KLu2NbO6 (No. 146) | SOGGA (remark: doubtful: it includes the strain energy of another functional's geometry) | formation energy from the elements -2.98 eV/atom
SrAg2Se2 (No. 164), on the lattice of SrAg2S2 | DFT-HSE06 | theoretical E_gap 1.66 eV
Na3TaSe4 (I-42m), at 1.5 GPa | DFT-PBEsol (remark: without LO-TO splitting) | highest phonon wavenumber at q = 0 (without LO–TO splitting) 283 cm^-1
K2CdSnS4 (No. 82) | r2SCAN+D3(BJ)-ATM | ε(0) 10.7
cubic Laves phase HfCr2 | DFT-PBEsol | volume 14.3 Å³/atom
kesterite CZTSe (No. 82), at 6 GPa | HISS+SOC | theoretical E_gap 1.28 eV; vs lab value: Cu2ZnSnSe4 (I-4) at ambient pressure: band gap = 1.04 eV
rhombohedral BTO (No. 160), at 16 GPa | DFT-PBEsol | Hill-averaged shear modulus GH 144.7 GPa | Young's modulus (Voigt–Reuss–Hill average) 363.5 GPa | elastic tensor component C11 440.9 GPa | elastic tensor component C12 151.9 GPa | elastic tensor component C13 152.8 GPa; vs lab value: BaTiO3 (P4mm) at ambient pressure: Young's modulus = 110 GPa; BaTiO3 (tetragonal, P4mm) at ambient pressure: shear modulus = 67 GPa (293 K, polycrystal average from single-crystal data)
CsCl (P63/mmc) | DFT-r2SCAN | mean clamped-ion dielectric constant 2.334 | n_avg (long-wavelength limit, mean over directions) 1.528 | refractive index difference ne − no 0.024; vs lab value: CsCl (Pm-3m): electronic permittivity = 2.67, refractive index = 1.64 (at 589.3 nm)
Sr2BiBr (No. 166) | DFT-HSE06 | highest Γ-point phonon frequency of the simulation cell 132.5 cm^-1
La2SH4 (R-3m) | DFT (LDA) | volume 13.8 Å³/atom
Pd7Zn (No. 225) | r2SCAN+SOC | near-Fermi-level density of states (DOS, window half-width ≈ 0.2 eV) 1.330 states/eV per atom
RhPt2Ga2 (No. 164) | DFT (LDA) | volume 15.0 Å³/atom